Simulation summary

DFT (r2SCAN) predicts that monoclinic Sn3SSe2 in No. 15 has an E_f of -0.41 eV atom⁻¹.
DFT (LDA) predicts that GaAl3N4 in P3m1 (+1.2% uniaxial strain along [0001]) has a calculated lowest direct bandgap of 3.301 eV. Experimentally, Al0.75Ga0.25N (alloy, wurtzite, P63mc) has a band gap of 5.25 eV (film, 300 K, deep-UV photoluminescence).
DFT-PBEsol predicts that trigonal CuY2S3 (copper yttrium sulfide) in No. 164 has an E_f of -1.56 eV atom⁻¹.
DFT (LDA) predicts that trigonal In4NP2Sb in No. 156 has a DOS within ~0.2 eV of EF of 0.124 states/eV per atom.